Q: What does r2SCAN give for NbWTi2O8 (niobium tungsten titanium oxide) in C222, #21?
A: The near-Fermi-level density of states (DOS, window half-width ≈ 0.4 eV) is 0.442 states/eV per atom.

Task: estimate the PBEsol+SOC result for the U-Ir-Ga compound UIrGa5 in P4/mmm, #123.
Answer: near-Fermi-level density of states (DOS, window half-width ≈ 0.2 eV) 0.665 states/eV per atom

Q: What does HSE06 give for TlAgMnSnCl6 in R3, #146 (on the lattice of TlAgMnSnBr6)?
A: The calculated band gap E_g is 3.9 eV.

Task: estimate the r2SCAN result for Ca3Sc2ZrO9 in P-3m1.
Answer: volume per atom 14 Å^3/atom

Task: estimate the rev-vdW-DF2 result for rock salt MgO.
Answer: volume per atom 9 Å^3/atom
As measured, it has a volume of 9.33 Å³/atom (diffraction).

Task: estimate the r2SCAN result for the Sr-Ir-Ga compound SrIr3Ga2 in P6/mmm, #191 (+2.25% shear strain between [1-100] and [11-20]) (remark: doubtful).
Answer: near-Fermi-level density of states (DOS, window half-width ≈ 0.2 eV) 0.469 states/eV per atom

Q: What does HSE06 give for Ba2InO3F in P4/nmm?
A: The lattice parameter a is 4.174 Å, the c-axis lattice parameter is 13.94 Å, the crystallographic density D_x is 6.241 g/cc and the average nearest-neighbor distance is 2.339 Å.

Task: estimate the HSE06 result for CdGeI4 in C2/m, #12.
Answer: calculated band gap E_g 2.7 eV

Task: estimate the optB88-vdW result for Ta2TiSi3C6 in P3m1, #156 (+1% biaxial strain in the (11-20) plane) (remark: doubtful: the average over energy may be far from the value at the Fermi level itself, and can even change the other way).
Answer: near-Fermi-level density of states (DOS, window half-width ≈ 0.4 eV) 0.310 states/eV per atom

Q: What does HISS give for C6Al2Cl10N2S4 in P-1, #2 (at 4.5 GPa)?
A: The calculated direct gap E_g,dir is 1.804 eV.

Q: What does SevenNet-l3i5 (machine-learned potential) give for SnSbSe2 in P21/m, #11?
A: The volume per atom is 29 Å^3/atom.

Task: estimate the PBEsol result for CaAgF4 (calcium silver fluoride) in I4/mcm, #140.
Answer: volume per atom 14 Å^3/atom

Task: estimate the PET-OMat-S (machine-learned potential) result for Zn8SeS3Te4 in C2.
Answer: arithmetic mean of the Voigt and Reuss shear moduli 25.33 GPa, modulus of elasticity (Hill average) 65.43 GPa, polycrystalline Poisson's ratio ν (Hill average) 0.292, speed of sound (longitudinal, polycrystalline) 4.142 km s⁻¹, transverse acoustic velocity v_T in polycrystalline form 2.246 km s⁻¹ and elastic Debye temperature θ_D 255.2 K

Task: estimate the PBEsol result for the Fe-Rh-Pd compound FeRhPd2 in P4/mmm, #123.
Answer: K_0 219 GPa

Q: What does EV93 give for the Fe-Zn compound FeZn6 in Fm-3m, #225?
A: The magnetic moment is 0.2 μ_B/atom.

Q: What does HSE06 give for the Sc-Cu-Zn-Al compound ScCuZnAl in F-43m, #216?
A: The C44 is 74.45 GPa, the polycrystalline Poisson's ratio ν (Hill average) is 0.273, the speed of sound (longitudinal, polycrystalline) is 5.598 km s⁻¹, the transverse acoustic velocity v_T in polycrystalline form is 3.127 km s⁻¹ and the elastic Debye temperature θ_D is 414.6 K.